trigonal TiMo₄Cr₃N₈ [P3m1], -1.5% equibiaxial strain in (0001)
functional: r²SCAN
cell volume per atom: 9.1 A^3/atom

Sn2GeTe3 [P-3m1], +1.6% uniaxial strain along [1-100]
functional: GGA-PBE
cell volume per atom: 30.9 A^3/atom

wurtzite cadmium monosulfide, under uniaxial strain of -0.8% in the [112̄0] direction
functional: Stillinger-Weber (force field)
cell volume per atom: 24.7 A^3/atom
experiment: unstrained CdS (P63mc): volume 25.12 Å³/atom (diffraction)

cubic Rb₂WCl₆ [Fm3̄m], under 2 GPa pressure
functional: MACE-MPA-0 (machine-learned potential)
cell volume per atom: 27.0 A^3/atom
experiment: Rb2WCl6 (Fm-3m) at ambient pressure: volume 27.42 Å³/atom (293 K, diffraction)

monoclinic Hg₃S₂Te [C2]
functional: PET-OMat-S+D3(BJ) (machine-learned potential)
cell volume per atom: 26.2 A^3/atom

Ge5STe4 [I4/mmm]
functional: GGA-PBE
cell volume per atom: 26.0 A^3/atom

trigonal Al₃PAsSb [P3m1]
functional: PET-OMat-S (machine-learned potential)
cell volume per atom: 24.7 A^3/atom

trigonal TlAl₂ [P3̄m1]
functional: SevenNet-l3i5 (machine-learned potential)
remark: doubtful: it relaxed to a cell whose proportions differ from the given one's by over 8%
cell volume per atom: 21.6 A^3/atom

trigonal Al₂NP [P3m1]
functional: SevenNet-0 (machine-learned potential)
cell volume per atom: 14.9 A^3/atom

rhombohedral Al₄P₂AsSb [R3m]
functional: PET-OMat-S (machine-learned potential)
cell volume per atom: 23.6 A^3/atom

Al3GaSb4 [P-43m], at 1.5 GPa
functional: GGA-PBE
cell volume per atom: 29.3 A^3/atom

orthorhombic TaW₄Mo₃ [Cmmm], under uniaxial strain of +2% in the [010] direction
functional: EAM (force field)
cell volume per atom: 16.2 A^3/atom

HfZrGe2O8 [I-4], -4.5% biaxial strain in the (001) plane
functional: MACE-MPA-0 (machine-learned potential)
cell volume per atom: 10.2 A^3/atom

monoclinic Li₂AgAl₃O₆ [C2/m], -0.8% equibiaxial strain in (001)
functional: GGA-PBE
cell volume per atom: 9.4 A^3/atom

orthorhombic Co₃Ni₅B₄ [Amm2], under 8 GPa pressure
functional: MACE-MPA-0 (machine-learned potential)
cell volume per atom: 8.5 A^3/atom

orthorhombic HfZr₂TiO₈ [C222]
functional: PET-OMat-S (machine-learned potential)
cell volume per atom: 13.8 A^3/atom